CdHgTe$_2$ in Pmc2$_1$, (110) facet, 8.0 Å film; DFT-HSE06; electron affinity 3.9 eV
β-Ge3N4 in P63/m, (0001) surface, 4.7 Å film; DFT-PBEsol; electron affinity 5.6 eV
Cd$_2$AsCl in P3m1, (11-20) facet, 8.8 Å film; DFT-PBEsol; electron affinity 4.5 eV
MgSbS3, sheet; DFT-PBE; electron affinity 4.9 eV
α-PbO2-type tin dioxide, (001) facet, 13.1 Å film; LAK; electron affinity 6.4 eV [expt.: SnO2 (P42/mnm): electron affinity 5 eV]
WMoSe$_4$ in C2/m, atomically thin sheet, 1 layer; PBE+D3(BJ); electron affinity 3.6 eV
α-SnO in P4/nmm, sheet, 2 layers; rev-vdW-DF2; electron affinity 3.6 eV [expt.: SnO (P4/nmm): electron affinity 3.8 eV (printed film about 4 nm thick, UPS)]
GaAlNP in P3m1, (11-20) facet, 8.6 Å film; DFT-HSE06; electron affinity 3.2 eV
HfSiC$_2$ in P3m1, (11-20) facet, 6.7 Å film; HSE03; electron affinity 2.6 eV
ferroelectric lithium tantalate, (11-20) facet, 7.6 Å film; DFT (LDA); electron affinity 4.2 eV
GeAsSe in Pnna, sheet, 1 layer; HSEsol; electron affinity 3.5 eV
beta-zirconium diiodide, atomically thin sheet, 1 layer; rev-vdW-DF2; electron affinity 3.9 eV
HfTiS$_2$Se$_2$ in Pm, atomically thin sheet, 1 layer; r2SCAN+rVV10; electron affinity 5.5 eV
SrHfO3 in Pnma, (100) surface, 8.6 Å film; DFT (LDA); electron affinity 2.3 eV
hafnium disulfide, atomically thin sheet; DFT-PBEsol; electron affinity 5.2 eV
chalcopyrite CuBS$_2$, (110) facet, 3.6 Å film; DFT-PBE; electron affinity 3.7 eV
AlB$_3$N$_4$, atomically thin sheet; HSEsol; electron affinity 1.3 eV
SnGeO4 in I-4m2, (100) surface, 5.9 Å film; DFT-r2SCAN; electron affinity 4.8 eV
MgSiN2 in R3m, (11-20) surface, 7.7 Å film; HSE06@PBE; electron affinity 3.0 eV
Cd2SeTe in P3m1, (11-20) surface, 11.3 Å film; LAK; electron affinity 4.0 eV
demicheleite-(I) (bismuth sulfoiodide), (010) facet, 4.2 Å film; DFT-PBEsol; electron affinity 4.2 eV [expt.: BiSI (Pnma): electron affinity 4.3 eV (film, nanostructure, UPS ionisation energy minus optical gap)]
Ge4H, sheet, with Br for the outermost H; DFT-PBE; electron affinity 5.2 eV
silicon-XII, (10-11) facet, 5.8 Å film, hydrogen-capped; LAK; electron affinity 3.2 eV
sodium bismuth sulfide in R-3m, (11-20) facet, 8.0 Å film; DFT-PBEsol; electron affinity 3.0 eV
Ruddlesden–Popper cesium tetrachlorocadmate, (100) facet, 8.1 Å film; DFT-HSE06; electron affinity 2.4 eV
beta-gallium selenide, atomically thin sheet, 4 layers; PBE+D3(BJ); electron affinity 4.1 eV [expt.: GaSe (phase not stated): electron affinity 3.35 eV]
GeS in R3m, (11-20) surface, 11.3 Å film; BLYP; electron affinity 3.7 eV [expt.: GeS (Pnma): electron affinity 4.11 eV (photoemission ionisation energy minus band gap)]
InBP2 in R3m, (11-20) surface, 3.7 Å film; DFT-PBE; electron affinity 4.2 eV
PbSnTe2, (110) film, about 10 Å thick ({100} on the underlying cubic axes), with Ge for the outermost Sn; HSE06@PBE; electron affinity 4.0 eV
cotunnite-type calcium hydride, (010) facet, 7.1 Å film; DFT-PBEsol; electron affinity 1.4 eV
ZnSnSb2 in I-42d, (110) surface, 4.4 Å film; PBE+D3; electron affinity 4.1 eV
thallium(I) iodide, slab cut parallel to the (110) plane, about 15 Å thick, with In for the outermost Tl; DFT-PBEsol; electron affinity 4.1 eV